Task: estimate the r2SCAN+rVV10 result for VPdCuP2 [Pmm2].
Answer: volume 14 Å³/atom

Q: What does r2SCAN+rVV10 give for trigonal Bi1 Cu1 In1 Se4 [P-3m1, no. 164]?
A: The density is 6.25 g/cm³, the energy above competing phases is 66 meV/atom, the cohesive energy is 3.27 eV/atom and the states at Fermi level is 0.21 per eV per atom.

When Ba1 O4 S1 (Pnma) is measured, the volume is 14.44 Å³/atom (diffraction).
Task: estimate the r2SCAN result for hexagonal Ba1 O4 S1 [P6222, no. 180].
Answer: volume 19 Å³/atom

Q: What does r2SCAN give for orthorhombic Mn6 Os1 Tc1 [Amm2, no. 38]?
A: The volume is 14 Å³/atom.

Task: estimate the HSE06 result for tetragonal As2 Ba3 Mn2 Te2 [I4/mmm, no. 139].
Answer: net magnetic moment 0.0 μB/atom

Task: estimate the diffusion Monte Carlo on cohesion (with LDA's fixed nodes) result for monoclinic B3 I2 N3 [C2, no. 5].
Answer: cohesive energy by diffusion Monte Carlo 5.45 eV per atom

Q: What does r2SCAN give for hexagonal Hf1 Mn3 Nb1 Zn1 (11-23) [P63mc, no. 186]?
A: The surface energy is 2.2 J/m2.

Q: What does r2SCAN give for monoclinic Ca1 Sn2 Zn1 [P21, no. 4]?
A: The calculated band gap is 0.0 eV.

Q: What does r2SCAN give for Sr2YAlO5 [Pnma]?
A: The density is 4.54 g/cm³, the energy above competing phases is 44 meV/atom and the cohesive energy is 6.17 eV/atom.

Q: What does r2SCAN give for monoclinic Co1 Pd1 S2 [C2, no. 5]?
A: The lead of parallel spins over the best other order is -84 meV per magnetic atom.

Task: estimate the r2SCAN+rVV10 result for monoclinic ordered Hg0.4Zn0.6O [Pc, no. 7].
Answer: formation energy -1.2 eV/atom

Task: estimate the r2SCAN+rVV10 result for tetragonal Br4 K1 Tl1 [I41/a, no. 88].
Answer: formation energy -1.1 eV/atom

Task: estimate the r2SCAN result for tetragonal B2 Co5 Si1 (310) [I4/mcm, no. 140].
Answer: surface energy 2.6 J/m2

Q: What does r2SCAN+U+rVV10 give for Cs2NaLuAl2V8Si14O46 [P1]?
A: The bulk modulus is 45 GPa.

Q: What does r2SCAN+rVV10 give for monoclinic S4 Sb3 [P21/c, no. 14]?
A: The density is 4.54 g/cm³, the energy above competing phases is 8 meV/atom and the cohesive energy is 3.25 eV/atom.

Task: estimate the HSE06+MBD-FI (on r2SCAN+rVV10's structures) result for 2H-WS2 [P63/mmc, no. 194] (scheme: MBD-FI, parts: layers).
Answer: exfoliation energy in HSE06+MBD-FI 18.7 meV/Å²